Simulation summary

ordered Sn0.25Ge0.5Si0.25O2 [Cmm2], -1% biaxial strain in the (001) plane
functional: HSE06@PBE
calculated minimum vertical band gap: 3.323 eV

ordered CdS0.5Se0.5 [R3m], -2% biaxial strain in the (0001) plane
functional: GGA-PBEsol
remark: without LO-TO splitting
highest Γ-point phonon frequency: 271 cm⁻¹

PbMgF6 [P4/mmm], at 3 GPa
functional: PW91
N(E) within ~0.2 eV of E_F: 0.312 states/eV per atom

indium sesquioxide [R-3c], at 15 GPa
functional: DFT-LDA
calculated band gap: 1.51 eV
experiment: In2O3 (corundum type, R-3c) at ambient pressure: band gap = 3.0 eV (approximate)

lanthanum ditelluride [P6_3/mmc]
functional: PBE+D3(BJ)
V/N: 36.2 Å³/atom
experiment: LaTe2 (P4/nmm): volume = 31.74 Å³/atom (diffraction)

TaMoSSe3 [P3m1]
functional: PBE+D3(BJ)
formation energy from the elements: -0.79 eV atom⁻¹

Cu2O [Pn-3m], +0.75% biaxial strain in the (001) plane
functional: PET-OMat-S (machine-learned potential)
strain-induced change in total energy: -0.149 meV atom⁻¹
average in-plane stress (tensile positive): -0.194 GPa

Si3C5, freestanding sheet, +0.8% biaxial strain in its plane
functional: r²SCAN
strain-induced change in total energy: 1.847 meV atom⁻¹
mean in-plane stress (σ_xx + σ_yy)/2 (negative in compression): 2.321 N/m

germanium(IV) nitride [P31c]
functional: PBE+D3(BJ)
electron effective mass: 0.26 m0

cadmium(II) sulfide [P6_3/mmc], +2% uniaxial strain along [11-20]
functional: GGA-PBEsol
remark: without LO-TO splitting
highest Γ-point phonon frequency: 262 cm⁻¹
experiment: CdS (F-43m): highest zone-centre phonon = 246 cm⁻¹ (film, 4.1 nm, 100 K, in situ resonant Raman)

VTaTi2ZrN5 [Imm2], -4.5% uniaxial strain along [001]
functional: SevenNet-0 (machine-learned potential)
V/N: 10.2 Å³/atom

SnGe [F-43m]
functional: GGA-PBEsol
Vickers hardness H_V from an empirical formula: 4.564 GPa
speed of sound (longitudinal, polycrystalline): 4.102 km/s
transverse elastic wave velocity in the polycrystal: 2.341 km/s
θ_D from the mean sound velocity: 252.7 K

Ga2AlIn3P6 [P31m], -1% biaxial strain in the (0001) plane
functional: GGA-PBEsol
remark: doubtful
average high-frequency dielectric constant: 10.18
long-wavelength index of refraction (isotropic average): 3.190

Mg4ZnO5 [R-3m]
functional: GGA-PBEsol
m_h* (harmonic average over directions): 1.221 m0

ordered Mg2Ge0.5Si0.5O4 [F-43m], on the lattice of Mg4PbSiO8
functional: PBE0
calculated band gap: 5.68 eV

WMoS4, sheet, +3% uniaxial strain in its plane, at right angles to a shortest lattice vector
functional: GGA-PBEsol
in-plane lateral strain: -0.592 %

ordered Cd0.25Hg0.75S0.875Se0.125 [Cm]
functional: GGA-PBEsol
crystallographic density D_x: 6.973 g cm⁻³
average nearest-neighbor distance ⟨d_NN⟩: 2.548 Å
a-axis length: 28.20 Å
b: 4.181 Å
lattice parameter c: 7.239 Å
angle between the a and c axes of the conventional cell: 104.9 deg

Ba2AlNbO6 [Fm-3m]
functional: GGA-PBEsol
bulk modulus: 174 GPa

ordered Sn0.5Ge0.5N [R3m]
functional: PET-OMat-S (machine-learned potential)
lowest q = 0 optical phonon frequency ν_opt (minus sign if imaginary): 87.56 cm⁻¹

magnesium diboride [P6/mmm], on the lattice of HoB2
functional: GGA-PBE
N(E) within ~0.2 eV of E_F: 0.264 states/eV per atom
average band velocity magnitude at E_F: 7.787 10⁵ m/s
Hill shear modulus: 65.15 GPa
VRH-averaged elastic modulus E: 145.1 GPa
elastic modulus C11: 250.4 GPa
elastic modulus C12: 12.73 GPa

CrVCl6, freestanding sheet, +1% uniaxial strain in its plane, at right angles to a shortest lattice vector
functional: GGA-PBEsol
remark: doubtful: the cells may differ in a second way, such as a distortion that only some of them made, so their differences needn't come from the stated change
average nearest-neighbor distance ⟨d_NN⟩: 2.329 Å
vertical height h between the lowest and highest atoms: 2.686 Å
d_min(Cl–first shell): 2.325 Å
longest Cl bond length in the first coordination shell: 2.367 Å
in-plane lateral strain: 0.043 %

GaScYN3 [Imm2]
functional: DFT-LDA
calculated minimum vertical band gap: 1.530 eV

NiPt8Fe7 [Cmmm], -2% biaxial strain in the (001) plane
functional: GGA-PBEsol
V/N: 13.0 Å³/atom

Be2NaBO3F2 [R32]
functional: SevenNet-l3i5 (machine-learned potential)
formation energy from the elements: -2.80 eV atom⁻¹